Simulation summary

r2SCAN meta-GGA predicts that K2Ru3CuP4 [P-4m2, #115] has a mean atomic volume of 20.2 Å³/atom.

r2SCAN+U gives NaCu3O4 [Pm-3n, #223] a G of 47 GPa and a Young's modulus (Y) of 128 GPa.

r2SCAN+rVV10 predicts that CaGe3 [R-3m, #166] has a G of 45 GPa and a Young's modulus (Y) of 109 GPa.

r2SCAN+rVV10 predicts that Zn2InNbN4 [Pmn2_1, #31] has a bulk modulus of 159 GPa.

r2SCAN+rVV10 predicts that Ti4S5 [P6_3/mmc, #194] has a ΔHf of -1.59 eV atom⁻¹.

r2SCAN meta-GGA gives HfAu3 [I4/mmm] a ΔHf of -0.45 eV atom⁻¹.

HSE06 hybrid DFT gives V5O8(PO4)3 [P-4, #81] a magnetization M of 0.00 Bohr magnetons per atom.

r2SCAN meta-GGA predicts that GeNF [P-3m1, #164] has an ion-clamped dielectric constant (r²SCAN) of 3.34.

derived from HSE06, and from the study of self-trapping (r2SCAN+rVV10, with the carrier's self-interaction removed), with any spin-orbit correction predicts that Rb2TeO2F4 [I4/mmm] has a calculated separation of the self-trapped hole level from the CBM (any SOC correction included in the gap) of 2.47 eV.

r2SCAN meta-GGA gives Hf15Pb6C10 [P-3m1, #164] a magnetization M of 0.00 Bohr magnetons per atom.

r2SCAN meta-GGA gives Ir3BeGa2 [P4mm, #99] a bulk modulus of 258 GPa.

r2SCAN+rVV10 predicts that SrGe3 [R-3m, #166] has a mean atomic volume of 24.6 Å³/atom.

r2SCANh predicts that Ba2TiO4 (barium orthotitanate) [Pnma, #62] has a calculated Eg^dir of 3.50 eV, a calculated SOC-corrected band gap of 3.29 eV, a calculated density of 6.01 g/cc and a ΔE vs. competing phases of 14 meV/atom. In the lab, Ba2TiO4 (P21/c) shows a density of 5.3 g/cm³ (pycnometric).

HSE06 hybrid DFT gives Mg16Co3O19 [R-3] a mean atomic volume of 9.3 Å³/atom.

r2SCAN meta-GGA gives Sr3Ag9S8 [P-3m1, #164] a ΔHf of -0.78 eV atom⁻¹.

r2SCAN meta-GGA predicts that TiNbN2 [P6_3/mmc, #194] has a bulk modulus of 306 GPa.

HSE06 hybrid DFT predicts that InAlSi2Se6 [P4/mbm, #127] has a calculated band gap of 1.60 eV.

an estimate of Ce³⁺'s light (PBEsol ΔSCF and a learned potential's force constants) predicts that Cs2BaSrBr6 [P2_1/c, #14] has a Ce(III) luminescence Stokes shift (est.) of 0.17 eV and an estimated bandwidth of each component of the Ce³⁺ emission doublet at 300 K of 158 meV.

HSE06 hybrid DFT gives Pd8AsS [P-4, #81] a mean atomic volume of 15.1 Å³/atom.

r2SCAN+rVV10 gives (H3O)Cd(HCl)Cl2F [C2/m, #12] a calculated density of 2.80 g/cc, a ΔE vs. competing phases of 30 meV/atom and a cohesive energy Ec of 3.05 eV atom⁻¹.

DFT (PBEsol) gives Ca2Y8Th2C15 [P2/m, #10] a magnetization M of 0.00 Bohr magnetons per atom.

r2SCAN+rVV10 gives ScNb4Se8 [P6_3/mmc, #194] a ΔHf of -1.26 eV atom⁻¹.

HSE06 hybrid DFT predicts that ottemannite tin sesquisulfide has a calculated band gap of 1.24 eV. Experiment gives Sn2S3 (Pnma) a band gap of 1.1 eV (single crystal, XPS and inverse photoemission).

r2SCAN meta-GGA gives Ba3ScPt2Zn2O3 [P4/mmm, #123] a magnetization M of 0.00 Bohr magnetons per atom.